{"formula": "PtMn", "sg": "P4/mmm", "xc": "GGA-PBEsol", "remark": "doubtful: the run may have ended in a false, metastable or unconverged electronic or spin state", "mean atomic volume [A^3/atom]": 14, "experimental value": "volume 14.66 Å³/atom (diffraction)"}
{"formula": "AgBiO2", "sg": "Pmc2_1", "case": "(001) biaxial strain, ε = +2%", "xc": "PBE+D3", "mean atomic volume [A^3/atom]": 16}
{"formula": "Ge", "xc": "revPBE", "mean atomic volume [A^3/atom]": 24, "experimental value": "volume 22.63 Å³/atom (298 K, diffraction)"}
{"formula": "wurtzite MnO", "sg": "P63mc", "case": "spins alternating (0001) planes", "xc": "GGA-PBEsol", "mean atomic volume [A^3/atom]": 13, "experimental value": "MnO (P63mc): volume 13.26 Å³/atom (diffraction)"}
{"formula": "ZnLa2P2Te", "sg": "P-6m2", "xc": "optB88-vdW", "mean atomic volume [A^3/atom]": 34}
{"formula": "VCoSi", "sg": "F-43m", "xc": "GGA-PBE", "mean atomic volume [A^3/atom]": 13, "experimental value": "VCoSi (Pnma): volume 12.23 Å³/atom (293 K, diffraction)"}
{"formula": "SbGaN2", "sg": "P3m1", "xc": "GGA-PBEsol", "mean atomic volume [A^3/atom]": 16}
{"formula": "InGaSSe", "sg": "P-6m2", "case": "-2% uniaxial strain along [0001]", "xc": "SevenNet-0+D3(BJ) (machine-learned potential)", "mean atomic volume [A^3/atom]": 25}
{"formula": "Cs2SiF6", "sg": "Fm-3m", "xc": "DFT-LDA", "mean atomic volume [A^3/atom]": 17, "experimental value": "volume 19.52 Å³/atom (diffraction)"}
{"formula": "GeSiO4", "sg": "Cmmm", "case": "(001) biaxial strain, ε = +3%", "xc": "rigid-ion Morse (force field)", "mean atomic volume [A^3/atom]": 9}
{"formula": "InGaAlN3", "sg": "Cmc2_1", "xc": "GGA-PBEsol", "mean atomic volume [A^3/atom]": 12}
{"formula": "CuCr2S4", "sg": "Fd-3m", "case": "starting from the Fd-3m phase", "xc": "SevenNet-0 (machine-learned potential)", "mean atomic volume [A^3/atom]": 17, "experimental value": "volume 16.86 Å³/atom (diffraction)"}
{"formula": "CdTe", "sg": "P6_3/mmc", "xc": "revPBE+D3(BJ)", "mean atomic volume [A^3/atom]": 27, "experimental value": "CdTe (F-43m): volume 34.01 Å³/atom (diffraction)"}
{"formula": "Zr7V", "sg": "P-6m2", "xc": "GGA-PBEsol", "mean atomic volume [A^3/atom]": 21}
{"formula": "demicheleite-(Cl) (BiSCl)", "case": "(001) biaxial strain, ε = -0.5%", "xc": "r2SCAN+D3(BJ)", "mean atomic volume [A^3/atom]": 26, "experimental value": "unstrained BiSCl (Pnma): volume 25.33 Å³/atom (diffraction)"}
{"formula": "delafossite PtCoO2", "xc": "MACE-MPA-0 (machine-learned potential)", "mean atomic volume [A^3/atom]": 11}
{"formula": "AlB2-type TiB2", "sg": "P6/mmm", "xc": "PET-OMAD-S (machine-learned potential)", "mean atomic volume [A^3/atom]": 8, "experimental value": "volume 8.55 Å³/atom (diffraction)"}
{"formula": "Si", "sg": "C2/m", "case": "(001) biaxial strain, ε = +1.6%", "xc": "GGA-PBEsol", "mean atomic volume [A^3/atom]": 21, "experimental value": "unstrained Si (Fd-3m): volume 20.02 Å³/atom (298 K, diffraction)"}
{"formula": "ZrS", "sg": "P4/nmm", "case": "-1.5% biaxial strain in the (001) plane", "xc": "DFT-LDA", "mean atomic volume [A^3/atom]": 17, "experimental value": "unstrained ZrS (P4/nmm): volume 19.88 Å³/atom (diffraction)"}
{"formula": "rock-salt CsF", "sg": "Fm-3m", "xc": "revPBE", "mean atomic volume [A^3/atom]": 29, "experimental value": "volume 27.11 Å³/atom (diffraction)"}
{"formula": "HfOs", "sg": "Pm-3m", "case": "(111) biaxial strain, ε = -1%", "xc": "MACE-MPA-0 (machine-learned potential)", "mean atomic volume [A^3/atom]": 17, "experimental value": "unstrained HfOs (Pm-3m): volume 16.99 Å³/atom (diffraction)"}
{"formula": "wurtzite ZnSe", "sg": "P6_3mc", "case": "(0001) biaxial strain, ε = +2%", "xc": "GGA-PBE", "mean atomic volume [A^3/atom]": 24, "experimental value": "unstrained ZnSe (P63mc): volume 22.39 Å³/atom (diffraction)"}
{"formula": "GePbCSn", "sg": "R3m", "xc": "GGA-PBEsol", "mean atomic volume [A^3/atom]": 22}
{"formula": "InGa4As2Sb3", "sg": "R3m", "case": "(0001) biaxial strain, ε = +3%", "xc": "PET-OMat-S (machine-learned potential)", "mean atomic volume [A^3/atom]": 30}
{"formula": "TiMoAl4", "sg": "F222", "xc": "GGA-PBE", "mean atomic volume [A^3/atom]": 16}
{"formula": "ScBN2", "sg": "Cmm2", "xc": "optB88-vdW", "mean atomic volume [A^3/atom]": 13}
{"formula": "MnFe2Co", "sg": "P3m1", "xc": "GGA-PBEsol", "mean atomic volume [A^3/atom]": 10}
{"formula": "NbWGeSi3", "sg": "Cm", "case": "P = 8 GPa", "xc": "MACE-MPA-0 (machine-learned potential)", "mean atomic volume [A^3/atom]": 14}
{"formula": "Li2CuSb", "sg": "F-43m", "case": "(001) biaxial strain, ε = -1%", "xc": "GGA-PBEsol", "mean atomic volume [A^3/atom]": 15}
{"formula": "L12 AuCu3", "sg": "Pm-3m", "xc": "GGA-PBEsol", "mean atomic volume [A^3/atom]": 13, "experimental value": "volume 13.08 Å³/atom (diffraction)"}
{"formula": "TiCrN2", "sg": "P3m1", "case": "ε_[0001] = -0.75%, uniaxial", "xc": "PET-OMat-S (machine-learned potential)", "mean atomic volume [A^3/atom]": 11}
{"formula": "CdInAlO4", "sg": "R3m", "case": "ε_[11-20] = -2%, uniaxial", "xc": "SevenNet-0+D3(BJ) (machine-learned potential)", "mean atomic volume [A^3/atom]": 12}